First-principles data

Crystal, Symmetry, System, Theory, Remark, Calculated band gap E_g [eV], expt.
InAlN2, "P3m1, trigonal", -, HSE06@PBE, -, 2.05, "Al0.5In0.5N (alloy, wurtzite, P63mc): optical gap 2.56 eV (film, sputtered on sapphire, degenerate n-type 10^20-10^21 cm-3, Burstein-Moss shifted)"
Li2TaSe2, "P-4m2, tetragonal", -, DFT (LDA), -, 0.00, -
AlGaN2, R-3m, on the lattice of ScGaN2, LAK, -, 1.77, -
MoSSe, "P-6m2, hexagonal", -, B3LYP, -, 1.52, "MoSSe (Janus 1H monolayer, P3m1): optical gap 1.75 eV (monolayer, 77 K, photoluminescence)"
ZnSiN2, "R3m, rhombohedral", at p = 5 GPa, GW (G0W0 from PBE), -, 2.21, -
Hf5NbN6, P2/m, -, vdW-DF-cx, -, 0.00, -
CoNi2Al3, P4/mmm, -1% biaxial strain in the (001) plane, DFT-PBEsol, -, 0.00, -
Au10InBi, "C2, monoclinic", -1% biaxial strain parallel to (100), DFT-PBEsol, -, 0.00, -
Al3PAs2, "Imm2, orthorhombic", -, DFT-PBE, -, 1.48, -
Sn3SSe5, "P3m1, trigonal", -, r2SCAN+rVV10, -, 0.71, "Sn3SSe5 (alloy, P-3m1): optical gap 1.41 eV (300 K, piezoreflectance)"
Nb2Mo4IrPt, "Pm, monoclinic", -1.6% uniaxial strain parallel to [010], PW91, -, 0.00, -
Al2PAs, "R3m, rhombohedral", at p = 3 GPa, PBE0@PBE, -, 2.62, -
WMoS4, -, sheet, HSE06@PBE, -, 2.28, -
CdHg2Zn3Se6, "Cm, monoclinic", -, HSE06@PBE, -, 1.08, -
rutile TiO2, "P42/mnm, tetragonal", +1% biaxial strain parallel to (001), DFT-PBEsol, -, 1.88, "unstrained TiO2 (rutile, P42/mnm): band gap 3.0 eV"
TaNbTe4, -, sheet, HSEsol, -, 0.00, -
TiVS4, P-3m1, -, SCAN, -, 0.00, -
Ga2PSb, "P-4m2, tetragonal", +0.5% biaxial strain parallel to (001), DFT-PBEsol, doubtful: the gap is so narrow that the bands may be crossed or inverted, 0.09, -
TiSiC2, "P63mc, hexagonal", fixed MoSiC2 cell, revTPSS, -, 0.34, -
In2Ga2SbAs2P, Pmm2, on the lattice of In2Al2SbAs2P, DFT-PBE, -, 0.00, -
Sn3PbGe4Si4, Cm, +0.5% uniaxial strain along [010], vdW-DF-C09, -, 0.00, -
CsKF2, "P4/mmm, tetragonal", fixed CsRbF2 cell, DFT-PBE, -, 4.82, -
CdSnO2, "Cmc21, orthorhombic", -, DFT (LDA), -, 0.24, -
Bi3SbTe6, -, sheet, DFT (LDA), -, 0.86, -
Hf3SSe5, "P3m1, trigonal", at p = 2 GPa, GW (G0W0 from PBE), -, 0.65, -
hexagonal WSi2, -, -, WC, doubtful: so small a gap may close between the k-points, 0.02, "WSi2 (hexagonal, P6222): band gap 0.4 eV (film, resistivity vs temperature)"
Al4PAs2Sb, Pm, "+2.4% uniaxial strain along [001], other dimensions held", DFT-HSE06, -, 1.32, -
GeSi3O8, "P2/m, monoclinic", -1% biaxial strain parallel to (010), DFT-PBE, -, 4.06, -
TiMoCo2Si2, "Pmc21, orthorhombic", at p = 16 GPa, DFT-PBE, -, 0.00, -
K4ClBr3, "Cmmm, orthorhombic", fixed Tl4ClBr3 cell, HSE06@PBE, -, 5.02, -
Hg5S4Se, "Imm2, orthorhombic", fixed Cd5S4Se cell, DFT-PBEsol, -, 0.00, -
Al2NP, "Ima2, orthorhombic", -, DFT-PBE, -, 0.00, -